Simulation summary

Formula	Symmetry	System	experiment	Theory	Remark	Result
Mn$_{3}$NiN	P4/mmm	+1% [110] uniaxial strain, lateral dimensions fixed	-	PBEsol	-	density of states within about 0.2 eV of the Fermi level 0.940 states/eV per atom; spin polarisation near the Fermi level 49.80 %; largest spin moment on one atom 2.754 μB; energy relative to the unstrained cell 1.198 meV/atom
Os	P6$_{3}$/mmc	+1% equibiaxial strain in (11$\bar{2}$0)	-	PBE	-	density of states within about 0.2 eV of the Fermi level 0.629 states/eV per atom; mean Fermi velocity 7.603 10⁵ m/s; energy relative to the unstrained cell 7.515 meV/atom; mean in-plane stress, positive in tension 8.349 GPa
BaMnSb2	I4/mmm	-	ordered moment 3.95 μB (for Mn, at 4 K, by neutron diffraction, on a single crystal)	LDA	not the ground state	density of states within about 0.2 eV of the Fermi level 0.934 states/eV per atom; spin polarisation near the Fermi level -15.76 %; largest spin moment on one atom 3.632 μB
full-Heusler Co$_{2}$FeSi	-	-	-	r2SCAN	doubtful	density of states within about 0.2 eV of the Fermi level 0.170 states/eV per atom; spin polarisation near the Fermi level 68.34 %
Hf$_{2}$Zr$_{3}$CN$_{4}$	R$\bar{3}$m	-	-	rSCAN	-	density of states within about 0.2 eV of the Fermi level 0.289 states/eV per atom
AuYH$_{4}$	Cmmm	external pressure of 4.5 GPa	-	LDA	-	density of states within about 0.2 eV of the Fermi level 0.102 states/eV per atom
MnP-type NiSi	-	external pressure of 15 GPa	-	PBE+rVV10L	-	density of states within about 0.2 eV of the Fermi level 0.224 states/eV per atom
ordered In$_{0.5}$Al$_{0.5}$P$_{0.5}$Sb$_{0.5}$	R3m	+3% equibiaxial strain in (0001)	-	PBE	-	density of states within about 0.2 eV of the Fermi level 0.059 states/eV per atom; energy relative to the unstrained cell 14.71 meV/atom; mean in-plane stress, positive in tension 2.840 GPa
ZrN	P6$_{3}$/mmc	+1% [0001] uniaxial strain, lateral dimensions fixed	-	LDA+SOC	-	density of states within about 0.2 eV of the Fermi level 0.402 states/eV per atom; mean Fermi velocity 4.494 10⁵ m/s
MoRu$_{3}$	P6$_{3}$/mmc	+1.5% equibiaxial strain in (0001)	-	PBE	-	density of states within about 0.2 eV of the Fermi level 0.999 states/eV per atom; energy relative to the unstrained cell 11.54 meV/atom; mean in-plane stress, positive in tension 8.105 GPa
PtAuPd$_{2}$Zn$_{4}$	Pmmm	-	-	PBE	-	density of states within about 0.2 eV of the Fermi level 0.275 states/eV per atom
calcite-type FeCO$_{3}$	-	-	ordered moment 5 μB (calcite type, for Fe, neutron diffraction)	LAK	-	density of states within about 0.2 eV of the Fermi level 0.814 states/eV per atom; spin polarisation near the Fermi level -100 %; largest spin moment on one atom 3.689 μB
IrPtSi$_{2}$	P2$_{1}$/m	-3.6% equibiaxial strain in (001)	-	PBE	-	density of states within about 0.2 eV of the Fermi level 0.134 states/eV per atom; energy relative to the unstrained cell 47.28 meV/atom; mean in-plane stress, positive in tension -14.74 GPa
MnCoNi$_{6}$	Pmm2	-	-	PBE	-	density of states within about 0.2 eV of the Fermi level 1.190 states/eV per atom; spin polarisation near the Fermi level -63.60 %; largest spin moment on one atom 3.226 μB
YInN$_{2}$	P4/mmm	-	-	PBE	doubtful	density of states within about 0.2 eV of the Fermi level 0.036 states/eV per atom
Mn6CdGaC2	P4/mmm	-	-	WC	-	density of states within about 0.2 eV of the Fermi level 0.876 states/eV per atom; spin polarisation near the Fermi level -11.85 %; largest spin moment on one atom 2.945 μB
Ti$_{6}$SiSb	P$\bar{6}$m2	external pressure of 7.5 GPa	-	r2SCAN	-	density of states within about 0.2 eV of the Fermi level 0.993 states/eV per atom
NbN	P6$_{3}$mc	-	-	LDA	-	density of states within about 0.2 eV of the Fermi level 0.292 states/eV per atom; mean Fermi velocity 3.362 10⁵ m/s; energy relative to the WC type structure 472.9 meV/atom
CrN	P$\bar{6}$m2	-	-	AM05	-	density of states within about 0.2 eV of the Fermi level 0.656 states/eV per atom; mean Fermi velocity 3.473 10⁵ m/s
BaSrCoNiO5	Pmmm	at 2 GPa	-	PBE	-	density of states within about 0.2 eV of the Fermi level 0.777 states/eV per atom; spin polarisation near the Fermi level -88.08 %; largest spin moment on one atom 2.332 μB
Zn$_{3}$As$_{2}$	Pn$\bar{3}$m	-	-	PBEsol	doubtful	density of states within about 0.2 eV of the Fermi level 0.170 states/eV per atom
HfTi2NbN4	Pmm2	at 4.5 GPa	-	r2SCAN+rVV10	-	density of states within about 0.2 eV of the Fermi level 0.379 states/eV per atom
IrRhCo2	Cm	+2% uniaxial strain along [010]	-	TPSS	-	density of states within about 0.2 eV of the Fermi level 1.421 states/eV per atom; mean Fermi velocity 2.975 10⁵ m/s; spin polarisation near the Fermi level -7.47 %; largest spin moment on one atom 1.411 μB
BiNbSe$_{4}$	P$\bar{6}$m2	-	-	r2SCAN	-	density of states within about 0.2 eV of the Fermi level 0.811 states/eV per atom
tetragonal WSi$_{2}$	I4/mmm	-3.6% biaxial strain parallel to (001), zero out-of-plane strain	-	LAK	-	density of states within about 0.2 eV of the Fermi level 0.067 states/eV per atom; energy relative to the unstrained cell 68.95 meV/atom; mean in-plane stress, positive in tension -24.69 GPa
GaBBi$_{2}$	P3m1	-	-	r2SCAN	-	density of states within about 0.2 eV of the Fermi level 0.191 states/eV per atom; mean Fermi velocity 4.254 10⁵ m/s
SrTi2HfO6	R32	-	-	PBE	-	density of states within about 0.2 eV of the Fermi level 0.391 states/eV per atom; spin polarisation near the Fermi level 53.40 %; largest spin moment on one atom 0.488 μB
TiTaS$_{2}$Te$_{2}$	-	2D sheet, under an in-plane biaxial strain of -2%	-	LDA	-	density of states within about 0.2 eV of the Fermi level 0.609 states/eV per atom; energy relative to the unstrained cell 7.713 meV/atom; mean in-plane stress, positive in tension -1.828 N/m
TaNbRu2	P4/mmm	-	-	LDA	-	density of states within about 0.2 eV of the Fermi level 1.094 states/eV per atom; mean Fermi velocity 4.584 10⁵ m/s
EuMnO$_{2}$	R$\bar{3}$m	+2% equibiaxial strain in (0001)	-	r2SCAN	not the ground state; doubtful	density of states within about 0.2 eV of the Fermi level 0.666 states/eV per atom; spin polarisation near the Fermi level 63.80 %
PtReSe$_{4}$	P3m1	external pressure of 1.5 GPa	-	rev-vdW-DF2	-	density of states within about 0.2 eV of the Fermi level 0.562 states/eV per atom; spin polarisation near the Fermi level 76.50 %; largest spin moment on one atom 0.843 μB
Pt$_{3}$Au	Pm$\bar{3}$m	-	-	PBEsol	-	density of states within about 0.2 eV of the Fermi level 1.039 states/eV per atom; mean Fermi velocity 4.068 10⁵ m/s